Computed values

When CuGaS2 (I-42d) is measured, the volume is 18.72 Å³/atom (diffraction). DFT-r2SCAN predicts that CuGaS2 [Ima2] has a volume of 19 Å³ per atom.
Stillinger-Weber (force field) predicts that Hg5Se3Te2 [Imm2] (at 4 GPa) has a volume of 28 Å³ per atom.
PET-OMat-S (machine-learned potential) gives PtCo3 [Pm-3m] a volume of 12 Å³ per atom.
AM05 predicts that CsOsF6 [R-3m] (+0.5% uniaxial strain along [1-100]) has a volume of 19 Å³ per atom.
DFT-r2SCAN predicts that Fe2IrZn [Cmmm] (spins parallel) (remark: doubtful: it relaxed to a cell whose proportions differ from the given one's by over 8%) has a volume of 13 Å³ per atom.
DFT-PBEsol predicts that CdNbF6 [Fm-3m] has a volume of 18 Å³ per atom.
OFR2 predicts that Cr2CN [Ama2] has a volume of 8 Å³ per atom.
DFT-PBEsol predicts that TiMnFe2Ir2Al2 [P-4m2] (P-4m2 order with 67% unlike pairs) has a volume of 13 Å³ per atom.
DFT-PBEsol predicts that W2RuAl3 [R-3m] has a volume of 14 Å³ per atom.
BEEF-vdW predicts that Ta2PtNiCu2Al2 [P-4m2] has a volume of 15 Å³ per atom.
OFR2 predicts that AuAg6 [R-3m] (at 10 GPa) has a volume of 16 Å³ per atom.
DFT-r2SCAN predicts that Pb2Sn2HgS5 [Cm] has a volume of 26 Å³ per atom.
DFT-r2SCAN predicts that CsPdC2N2Br [I4/mmm] (at 4 GPa) has a volume of 22 Å³ per atom.
r²SCAN+D3(BJ) gives Bi3SbSeTe5 [R3m] a volume of 33 Å³ per atom.
DFT-r2SCAN predicts that AgBi [Cmcm] has a volume of 25 Å³ per atom.
optPBE-vdW predicts that PbCdSn4S6 [P2/m] (at 8 GPa) has a volume of 22 Å³ per atom.